DFT results

* ZnGeN2 (I-42d): PET-MAD-S 1.6 (machine-learned potential) compression modulus 179 GPa
* Al2S2IBr (Cm), +3.6% shear strain between [010] and [100]: HSE06+D3 (remark: without LO-TO splitting) maximum zone-center phonon frequency (no LO-TO splitting) 500 cm⁻¹
* Sn3Zn2SeSTe3 (Cm): PET-MAD-S 1.6 (machine-learned potential) (remark: without LO-TO splitting) maximum zone-center phonon frequency (no LO-TO splitting) 335 cm⁻¹
* Mg2GeO4 (magnesium orthogermanate) (Imma), +2% uniaxial strain along [001]: PBEsol (remark: without LO-TO splitting) maximum zone-center phonon frequency (no LO-TO splitting) 768 cm⁻¹ [experiment: unstrained Mg2GeO4 (Fd-3m): highest zone-centre phonon = 777 cm⁻¹ (powder, Raman)]
* strontium gallium silicide (SrGa3Si) (I4mm), on the lattice of SrAl3Si: r2SCAN phonon resistivity ρph perpendicular to c at T = 300 K 16.62 μΩ·cm, phonon-limited resistivity along the c axis at 300 K 79.01 μΩ·cm, λep 0.486, electron mean free path at 300 K 8.976 nm
* Sr2PbO4 (strontium orthoplumbate) (Cmce), on the lattice of Sr2SnO4: r2SCAN frequency of the highest optical mode at Γ in the computed cell 767.6 cm⁻¹
* Sr2AgHg (Amm2): r2SCAN mass density 6.173 g cm⁻³, mean distance to the closest neighbouring atom 3.196 Å, a 4.917 Å, b lattice parameter 4.385 Å, unit-cell edge length c 12.07 Å, average distance from the Hg site to its 2 nearest neighbors 3.016 Å
* La2AlSbTe6 (Cm): r²SCAN+D3(BJ)-ATM calculated band gap 0.89 eV
* GeSb2Se4 (R-3m), at 1 GPa: rVV10 lowest Γ-point phonon frequency excluding acoustic modes (imaginary reported as negative) 18.35 cm⁻¹
* La3SnO (Pm-3m): PET-OMAD-S (machine-learned potential) longitudinal wave speed cL in a polycrystal 3.734 km/s, polycrystalline transverse sound velocity 1.853 km/s, ΘD (elastic) 211.1 K
* hafnium titanium rhodium arsenide (HfTiRh2As2) (P-4m2): r2SCAN cell volume per atom 17.6 A^3/atom
* ScAlN2 (R-3m), +6.75% shear strain between [1-100] and [11-20]: DD-r²SCANH calculated band gap 1.80 eV